Calculated properties

When LiCuCl2 (P4/mmm) is calculated with PBEsol, the average electron effective mass is 0.29 m0.
When orthorhombic BeBr2 (Ibam, no. 72) (+3% uniaxial strain along [001]) is calculated with PBE+D3(BJ), the volume per atom is 26.8 Å3/atom. In the lab, unstrained BeBr2 (Ibam) shows a volume of 26.77 Å³/atom (diffraction).
We ran PBEsol on tetragonal AuFeV2 (P4/mmm, no. 123) (at 4 GPa) (remark: doubtful) and found that its net magnetization is 0.17 μ_B/atom.
When trigonal GaLuO3 (P3m1, no. 156) is calculated with RPBE+D3, the calculated minimum direct band gap is 0.840 eV.
When hexagonal BaLa2Zr (P-6m2, no. 187) is calculated with PBEsol (remark: doubtful), the mean Fermi velocity ⟨v_F⟩ is 2.447 10⁵ m/s.
When orthorhombic Fe2HfSi2 (Pbcm, no. 57) (-3% biaxial strain in the (100) plane) is calculated with PBE (remark: doubtful), the total energy per atom referenced to zero strain is 33.04 meV per atom.
We ran PBE on Fe3Ge (Pm-3m) and found that its mean Fermi velocity ⟨v_F⟩ is 2.879 10⁵ m/s and its maximum local spin moment is 2.318 Bohr magnetons. In experiments on Fe3Ge (Pm-3m), the ordered moment is 2.2 μB (for Fe, by magnetisation measurements).
We ran BLYP on WMoGeSi3 (Amm2) and found that its formation enthalpy is 0.04 eV/atom.
When Sc3GaN4 (Cmmm) is calculated with GW (G₀W₀@PBEsol), the calculated minimum direct band gap is 1.422 eV.
When antifluorite Mg2Pb (on the lattice of Mg2Sn) is calculated with PBE, the polycrystalline longitudinal sound velocity is 3.665 km s⁻¹, the v_t (polycrystal) is 2.015 km s⁻¹ and the Θ_D (elastic) is 224.2 K. As measured, unstrained Mg2Pb (Fm-3m) has a Debye temperature of 244 K.
We ran SevenNet-l3i5 (machine-learned potential) on tetragonal C2TaV (P4/mmm, no. 123) and found that its volume per atom is 10.4 Å3/atom.
We ran SevenNet-l3i5 (machine-learned potential) on sellaite (F2Mg) and found that its volume per atom is 11.3 Å3/atom. Experimentally, it has a volume of 10.87 Å³/atom (diffraction).